We ran HSE on AgCdBr3 in R-3 and found that its volume is 31.1 Å³ per atom. We ran r2SCAN+rVV10 on Rb2KTlCl4 in R3m and found that its volume is 28.1 Å³ per atom. We ran r²SCAN on NiFeP₄ in Pc, #7 and found that its volume is 13.2 Å³ per atom. We ran r²SCAN on Ba6P2NCl3 in C2/m and found that its volume is 33.0 Å³ per atom. We ran r2SCAN+rVV10 on RbAuS in Cmcm and found that its volume is 28.8 Å³ per atom. In experiments on it, the volume is 29.63 Å³/atom (diffraction). When Zr4P3Cl2 in P-3m1 is calculated with rev-vdW-DF2, the volume is 20.0 Å³ per atom. When SnP2S7 in C2 is calculated with r2SCAN+rVV10, the volume is 26.3 Å³ per atom. We ran GGA-PBE on Bi₃Ba₂Li in I4mm, #107 and found that its volume is 35.4 Å³ per atom. We ran r²SCAN on ordered K₀.₅Li₀.₅Br in Cmc2₁, #36 and found that its volume is 29.4 Å³ per atom. We ran r²SCAN on Cd₂YCa₂ in P4/mbm, #127 and found that its volume is 30.4 Å³ per atom. When LiCl in F-43m is calculated with r²SCAN, the volume is 20.4 Å³ per atom. As measured, LiCl (Fm-3m) has a volume of 17.00 Å³/atom (diffraction). We ran r2SCAN+rVV10 on V₂BaTl₄O₈ in R3̄m, #166 and found that its volume is 18.1 Å³ per atom.